Simulation summary

DFT (PBE) predicts that In2Al2AsSb3 (Pmm2, orthorhombic) (+1.6% biaxial strain in the (100) plane) (remark: doubtful: the gap is so narrow that the bands may be crossed or inverted) has a calculated smallest direct gap of 0.087 eV. HSE06@PBE predicts that In2Ga2AlN5 (C2221) has a calculated smallest direct gap of 1.646 eV. HSE06@PBE gives CdZn5S5Se (P3m1) (+1% biaxial strain in the (11-20) plane) a calculated smallest direct gap of 2.077 eV. MS2 predicts that HfPtSi (F-43m, cubic) (-1% biaxial strain in the (110) plane) has a calculated smallest direct gap of 2.064 eV. HSEsol gives Mg2SnGeO6 (R3, rhombohedral) a calculated smallest direct gap of 4.338 eV. DFT (PBEsol) predicts that TlPbCl2Br (Pmma, orthorhombic) (at 1.5 GPa) has a calculated smallest direct gap of 1.772 eV. r²SCANh predicts that CsMnI3 (P63/mmc, hexagonal) has a calculated smallest direct gap of 3.857 eV and a largest spin moment on one atom of 4.510 μB. Measurements on CsMnI3 (P63/mmc) find an ordered moment of 3.7 μB (for Mn, at a low temperature, by neutron scattering). DFT (PBE) gives Cd3Mg2S4Se (R3m, rhombohedral) a calculated smallest direct gap of 1.016 eV. DFT (PBE) predicts that CsPbCl3 (R3m, rhombohedral) has a calculated smallest direct gap of 1.963 eV. r2SCAN meta-GGA gives SrAl2HfO6 (R32, rhombohedral) (at 12 GPa) a calculated smallest direct gap of 4.283 eV. HSE06@PBE gives A-type Y2O3 (P-3m1, trigonal) a calculated smallest direct gap of 6.082 eV. Measurements on Y2O3 (cubic, Ia-3) find a band gap of 5.6 eV. HSE06+D4 predicts that a sheet of Bi2Te3 has a calculated smallest direct gap of 1.804 eV. HSE06 hybrid DFT gives a freestanding sheet of SnPtS2Te2 a calculated smallest direct gap of 0.911 eV. revPBE+D3(BJ) gives InAlO3 (R-3c) a calculated smallest direct gap of 2.152 eV. HSE06@PBE gives 3C-SiC (+3% uniaxial strain along [110]) a calculated smallest direct gap of 5.475 eV. Measurements on unstrained SiC (3C, F-43m) find a smallest direct gap of 6.0 eV (298 K). HSE06 hybrid DFT gives SrCaTi2O6 (I-42m) (-1.2% biaxial strain in the (001) plane) a calculated smallest direct gap of 3.702 eV. DFT (PBEsol) predicts that ordered Zr0.75Ti0.25O2 (C222, orthorhombic) (-1.5% biaxial strain in the (100) plane) has a calculated smallest direct gap of 2.898 eV. GW (G0W0@LDA) gives zincblende BeS a calculated smallest direct gap of 7.192 eV. LAK predicts that Bi2Ti2O7 (Fd-3m) has a calculated smallest direct gap of 3.223 eV. Experimentally, it has a band gap of 3.0 eV. HSE06 hybrid DFT predicts that YSc2Ga3N6 (P3m1, trigonal) has a calculated smallest direct gap of 2.426 eV. AM05 predicts that LaLuAl2O6 (I-42m, tetragonal) has a calculated smallest direct gap of 3.799 eV. r2SCAN meta-GGA gives Au2BiAlO4 (P-3m1, trigonal) a calculated smallest direct gap of 1.042 eV. HSE06@PBE predicts that Ga3Al4P2As5 (Cm) (-1% biaxial strain in the (010) plane) has a calculated smallest direct gap of 2.322 eV. HSE06@PBE gives NaTaO3 (R-3, rhombohedral) a calculated smallest direct gap of 6.734 eV. In experiments on NaTaO3 (perovskite, Pnma), the band gap is 4.0 eV (powder, solid-state synthesis at 850 °C). DFT (PBEsol) gives NaLiGa2Se4 (C2221) (+1.5% uniaxial strain along [010], other dimensions held) a calculated smallest direct gap of 1.826 eV. PBE0 gives Ag3AsSe3 (R3c, rhombohedral) (+0.75% biaxial strain in the (0001) plane) a calculated smallest direct gap of 2.394 eV. HSE06@PBE gives Sr2SO5 (C2/m, monoclinic) a calculated smallest direct gap of 4.750 eV. GW (G0W0@PBE) gives cubic ZrO2 (Fm-3m, cubic) a calculated smallest direct gap of 5.042 eV. As measured, ZrO2 (monoclinic, P21/c) has a smallest direct gap of 5.3 eV (electron energy loss spectroscopy). HSE06 hybrid DFT gives GeHf3O8 (C2, monoclinic) (+1.12% shear strain between [001] and [010]) a calculated smallest direct gap of 6.027 eV. HSE06@PBE predicts that vacancy-ordered double perovskite Cs2TeCl6 (Fm-3m, cubic) has a calculated smallest direct gap of 3.626 eV. HSE06 hybrid DFT gives ZrSn3Se8 (P-3m1, trigonal) a calculated smallest direct gap of 1.379 eV. PBE+U gives CdHgZnS3 (P3m1, trigonal) (-1.2% biaxial strain in the (0001) plane) a calculated smallest direct gap of 0.531 eV.